{"formula": "LiPt₃Zn₂H", "sg": "P4/mmm", "xc": "DFT (r2SCAN)", "resistivity at 300 K of a square wire 8 nm wide in r2SCAN [μΩ cm]": 12.2}
{"formula": "CuGa₃P₂S₂", "sg": "Pmn2₁", "case": "temperature: 300", "xc": "Boltzmann equation in PET-MAD, on a structure that the potential relaxed and DFT didn't", "share of the lattice thermal conductivity that is tunnelling between modes at 300 K by the Boltzmann equation in a learned potential [%]": 2, "free path beyond which half of the heat is carried at 300 K by the Boltzmann equation in a learned potential [nm]": 192.4}
{"formula": "NaZr₂H₃O₃", "sg": "R3m", "xc": "r2SCAN+rVV10", "volume [Å³ per atom]": 11.2}
{"formula": "CuGaGeTe4", "sg": "I-4", "xc": "hybrid DFT (HSE06)", "calculated band gap [eV]": 0.80}
{"formula": "La4Nb3O12(AsO4)", "sg": "P-4", "xc": "DFT (r2SCAN)", "formation energy [eV per atom]": -3.21}
{"formula": "SrInGa", "sg": "P-6m2", "xc": "DFT (r2SCAN)", "formation energy [eV per atom]": -0.55}
{"formula": "Pb2SnI2Cl4", "sg": "R-3m", "xc": "r2SCAN+rVV10", "lowest optical vibration at Γ [cm⁻¹]": -23, "highest vibration at Γ, with the longitudinal shift [cm⁻¹]": 189}
{"formula": "rubidium calcium fluoride", "sg": "I4/mcm", "xc": "hybrid DFT (HSE06)", "calculated band gap [eV]": 8.79, "expt.": "RbCaF3 (Pm-3m): band gap = 10.9 eV"}
{"formula": "Ra2Ba4O", "sg": "C222", "xc": "DFT (PBEsol)", "formation energy [eV per atom]": -0.71}
{"formula": "Ca2YbIn2H2", "sg": "I4/mmm", "xc": "DFT (r2SCAN)", "volume [Å³ per atom]": 21.5}
{"formula": "TlAuZrTe₃", "sg": "Cmc2₁", "xc": "hybrid DFT (HSE06)", "calculated least direct gap [eV]": 0.72}
{"formula": "NaCo₂AuO₄", "sg": "P-6m2", "case": "temperature: 300", "xc": "r2SCAN+U", "mean lattice thermal conductivity with one isotope of each element at 300 K by the Boltzmann equation in r2SCAN [W/(m K)]": 38.05, "mean width of the phonons, as a share of their frequency, at 300 K by the Boltzmann equation in r2SCAN [%]": 0.6, "free path beyond which half of the heat is carried at 300 K by the Boltzmann equation in r2SCAN [nm]": 41.4}
{"formula": "BaPtAs", "sg": "P-6m2", "xc": "DFT (r2SCAN)", "resistivity at 300 K of a square wire 8 nm wide in r2SCAN [μΩ cm]": 47.2}
{"formula": "NaPa₂TaO₈", "sg": "I-42m", "xc": "r2SCAN+rVV10", "calculated band gap [eV]": 3.39}
{"formula": "Cs2AsP2", "sg": "Fmmm", "xc": "DFT (r2SCAN)", "formation energy [eV per atom]": -0.59}
{"formula": "V₂CrB₆", "sg": "P6/mmm", "case": "wavelength: 633, thickness: 10", "xc": "PBEsol, for the best-conducting or the mean polarisation", "remark": "above a zero of ε1 at 5.59 eV that is too damped to count", "energy of the lowest plasmon for the best-conducting or the mean polarisation [eV]": 11.23}
{"formula": "CaIrCuH₆", "sg": "R3m", "xc": "DFT (r2SCAN)", "net magnetic moment [μB per atom]": 0.00}
{"formula": "BaInPF", "sg": "R-3m", "xc": "DFT (r2SCAN)", "net magnetic moment [μB per atom]": 0.00}
{"formula": "CaBeGe", "sg": "P4/nmm", "xc": "r2SCAN+rVV10", "density [g/cm³]": 3.65, "energy above competing phases [meV/atom]": 64, "cohesive energy [eV/atom]": 3.85, "states at Fermi level [per eV per atom]": 0.10}
{"formula": "SrMg₆Cd₂", "sg": "P4/mmm", "case": "(113) surface plane", "xc": "DFT (r2SCAN)", "surface energy [J/m²]": 0.70}
{"formula": "molybdenum(VI) oxide", "sg": "Pc", "xc": "DD-r2SCANH with spin-orbit coupling", "calculated band gap [eV]": 4.05, "expt.": "MoO3 (orthorhombic layered, Pnma): band gap = 3.0 eV"}
{"formula": "Cs2Pb3Te3Cl2", "sg": "I4/mmm", "xc": "DFT (r2SCAN)", "electronic permittivity": 11.18}
{"formula": "Na₂CuAs", "sg": "Cmcm", "xc": "hybrid DFT (HSE06)", "calculated band gap [eV]": 1.28}
{"formula": "NaCl-type ytterbium monosulfide", "xc": "DFT (r2SCAN)", "volume [Å³ per atom]": 21.4, "expt.": "volume = 22.87 Å³/atom (diffraction)"}